r²SCAN+D3(BJ) gives Hf2Se4Te2Ti in P3m1 (under +6.75% shear between [11-20] and [0001]) an average distance from each atom to its closest neighbor of 2.668 angstrom, a min. Hf–1NN distance of 2.639 angstrom and a longest Hf bond length in the first coordination shell of 2.872 angstrom.

In the lab, unstrained CdS (zincblende, F-43m) shows a band gap of 2.4 eV (300 K, direct). DFT-HSE06 predicts that zinc-blende cadmium(II) sulfide in F-43m (biaxial ε∥ = +0.5%, (110) plane) has a computed minimum direct energy gap of 1.861 eV.

DFT (LDA) gives rubidium indium lanthanum iodide (Rb2InLaI6) in R3 (1 GPa) (remark: without LO-TO splitting) an ω_max(Γ) of 144 cm-1.

PET-OMat-S (machine-learned potential) gives gallium aluminum antimonide (Ga5AlSb6) in C222 (remark: without LO-TO splitting) an ω_max(Γ) of 304 cm-1.

When Sc6WO12 (R-3) is measured, the volume is 11.64 Å³/atom (diffraction). r²SCAN+D3(BJ) predicts that scandium tungsten oxide (Sc6WO12) in R-3 has an atomic volume of 11.2 Å³/atom.

vdW-DF3-opt1 gives rubidium potassium copper antimonide (RbK4CuSb2) in R-3m an atomic volume of 34.6 Å³/atom.

DFT-PBEsol gives SbSc2Se in R3m (remark: without LO-TO splitting) an ω_max(Γ) of 243 cm-1.

DFT-PBEsol predicts that Na2NiZnO4 in P2/m (remark: without LO-TO splitting) has an ω_max(Γ) of 534 cm-1.